First-principles data

Task: estimate the PET-MAD-S 1.6 (machine-learned potential) result for B$_3$V [R$\bar{3}$m].
Answer: V/N 7.8 Å3/atom

Q: What does HSE give for Ge$_2$InNaO$_6$ [C2/c]?
A: The a-axis length is 10.27 angstrom, the b lattice parameter is 9.210 angstrom and the unit cell dimension c is 5.617 angstrom.
In the lab, it shows a = 10.222, b = 9.181, c = 5.593 Å (single crystal, 293 K, single-crystal X-ray diffraction, on the paper's own axes).

Q: What does r²SCAN give for a cesium-for-barium substitution in BaSi$_2$ (barium silicide) [P6/mmm] (6.25% Cs doping)?
A: The DOS within ~0.4 eV of E$_F$ is 0.478 states/eV per atom.

Task: estimate the PBEsol+DMFT result for a silver-for-palladium substitution in KNaPdSe$_2$ [Cmc2$_1$] (substituted fraction x = 1/6).
Answer: largest long-lived d-shell local moment in the paramagnetic state 0.026 μ_B and max. d-shell μ$_{inst}$ 0.772 μ_B

Task: estimate the HSE result for CdS$_6$Te$_2$Zn$_7$ [P3m1].
Answer: calculated largest eigenvalue gap in the neighborhood of the Fermi level 1.063 eV and calculated HOMO-LUMO gap 1.063 eV

Q: What does r²SCAN give for Fe2IrZn [Cmmm] (remark: doubtful: it relaxed to a cell whose proportions differ from the given one's by over 8%)?
A: The DOS within ~0.4 eV of E$_F$ is 0.552 states/eV per atom, the spin polarization near E$_F$ is -30.91 % and the largest single-site spin moment (m$_{max}$) is 3.096 μ_B.

Task: estimate the BEEF-vdW result for the (11$\bar{2}$0) surface of C$_2$SSeTi$_4$ [P$\bar{6}$m2] (8.0 Å slab).
Answer: DOS within ~0.2 eV of E$_F$ 0.574 states/eV per atom

Q: What does PET-OMat-S (machine-learned potential) give for a neutral aluminum-on-cobalt antisite in Al$_4$CoRh$_2$ [P4/mmm] (28-atom cell, chemical potentials of the pure elements)?
A: The E$_f$ is 1.38 eV.

Task: estimate the MACE-MPA-0 (machine-learned potential) result for Be$_4$BiP$_4$Sb$_3$Sn$_4$ [P1].
Answer: K$_0$ 58 GPa

Q: What does HSE12 give for the (100) surface of Ag$_4$Cu [P4/nmm] (8.6 Å slab)?
A: The vacuum work function is 4.12 eV.

Q: What does HSE give for the (010) surface of AlGa$_4$InSb$_6$ [Cm] (19.6 Å slab)?
A: The calculated direct band gap is 1.304 eV.

Q: What does N12 give for the (001) surface of Nb$_4$Ti [C2/m] (8.3 Å slab)?
A: The vacuum work function is 3.30 eV.

Q: What does LDA give for CoGe$_2$Hf$_3$ [Pnma] (remark: doubtful: it includes the strain energy of another functional's geometry)?
A: The formation enthalpy is -0.69 eV/atom.

Task: estimate the AM05 result for Si substituting for Ge in Y3NiAl3Ge2 [P31m] (1 in 6) (remark: doubtful: it includes the strain energy of another functional's geometry).
Answer: ΔE$_{sub}$ 0.10 eV

Q: What does r²SCAN give for IrNbPb [F$\bar{4}$3m]?
A: The V/N is 20.7 Å3/atom.

Q: What does rVV10 give for a freestanding sheet of Se$_3$Sn$_2$Te [Pm] (number of layers: 2)?
A: The calculated E$_g$ is 0.00 eV.

Q: What does r²SCAN give for a sulfur-for-phosphorus substitution (next to 3 Pd) in La$_2$P$_2$PdPt [P$\bar{6}$m2] (substituted fraction x = 1/8)?
A: The ΔE$_{sub}$ is -0.30 eV.

Task: estimate the HSEsol result for the (11$\bar{2}$0) surface of CMoV [P3m1] (4.4 Å slab).
Answer: vacuum work function 3.94 eV

Task: estimate the rVV10 result for a freestanding sheet of AsSb$_2$Se$_2$ [C2/m] (number of layers: 2).
Answer: cleaving energy 0.59 J/m2

Q: What does r²SCAN give for Cu$_3$NiSi$_2$Sr$_2$ [P3m1]?
A: The a-axis length is 4.094 angstrom and the unit cell dimension c is 10.58 angstrom.

Q: What does GGA-PBEsol give for a cobalt-for-copper substitution (site 1 of 2) in BiCu$_2$La$_3$O$_8$ [P4mm] (substituted fraction x = 1/4) (remark: doubtful)?
A: The spin polarization near E$_F$ is -55.09 % and the cell spin magnetic moment is 2.599 μ_B.

Task: estimate the GGA-PBEsol result for a gold-for-nickel substitution in Ni$_2$RhZn$_3$ [P4/mmm] (substituted fraction x = 1/8).
Answer: DOS within ~0.4 eV of E$_F$ 0.392 states/eV per atom

Task: estimate the PBEsol+D3 result for a cadmium-for-copper substitution in chalcopyrite copper indium ditelluride (substituted fraction x = 1/8).
Answer: calculated HOMO-LUMO gap 0.000 eV

Task: estimate the rev-vdW-DF2 result for a tin-for-magnesium substitution (site 1 of 3) in AlCa$_6$Mg$_5$ [C2/m] (substituted fraction x = 1/10) (remark: doubtful: it includes the strain energy of another functional's geometry).
Answer: ΔE$_{sub}$ -1.40 eV

Q: What does HSE give for CsH4AlO2F4 [C2/c]?
A: The a-axis length is 11.53 angstrom, the b lattice parameter is 6.745 angstrom and the unit cell dimension c is 8.914 angstrom.

Task: estimate the r2SCAN+rVV10 result for the (010) surface of CuSTeY [P2$_1$/c] (11.0 Å slab).
Answer: ionization potential 5.33 eV

Task: estimate the r2SCAN+D3(BJ) result for a neutral antimony vacancy (site 1 of 2) in B$_2$PSb [R3m] (32-atom cell, chemical potentials of the pure elements).
Answer: E$_f$ 4.29 eV

Task: estimate the LDA result for a zinc-for-aluminum substitution (site 2 of 3) in Al$_5$As$_2$InN$_4$ [R3] (substituted fraction x = 1/10) (remark: doubtful).
Answer: cell spin magnetic moment 0.250 μ_B and largest single-site spin moment (m$_{max}$) 0.047 μ_B

Task: estimate the GGA-PBEsol result for BiLa$_2$O$_4$SbTe$_2$ [Amm2].
Answer: average distance d$_{avg}$ from Sb to the 4 nearest atoms 2.179 angstrom

Task: estimate the GGA-PBEsol result for rhenium at a substitutional site in face-centered cubic iridium (6.25% Re doping).
Answer: DOS within ~0.4 eV of E$_F$ 0.905 states/eV per atom

Q: What does HSE give for PbSSeSn [Cm]?
A: The calculated largest eigenvalue gap in the neighborhood of the Fermi level is 0.494 eV and the calculated HOMO-LUMO gap is 0.494 eV.

Task: estimate the GGA-PBEsol result for the (110) surface of Cr$_4$Mo$_3$ [I4/mmm] (4.2 Å slab).
Answer: vacuum work function 4.64 eV